First-principles data

PBE+D3 gives B2 MgLa a volume per atom of 29.7 A^3/atom. Experimentally, it has a volume of 31.29 Å³/atom (diffraction).

PBEsol+D3(BJ) gives BaSrAu10 (P6/mmm) (-0.8% uniaxial strain along [0001]) a density of states within about 0.4 eV of the Fermi energy of 0.380 states/eV per atom.

PET-OMat-S+D3(BJ) (machine-learned potential) gives InGaP2 (P3m1) a volume per atom of 22.8 A^3/atom.

DFT-PBEsol gives W3Ta (P2/m) (remark: doubtful: it includes the strain energy of another functional's geometry) a formation enthalpy of -0.07 eV atom⁻¹.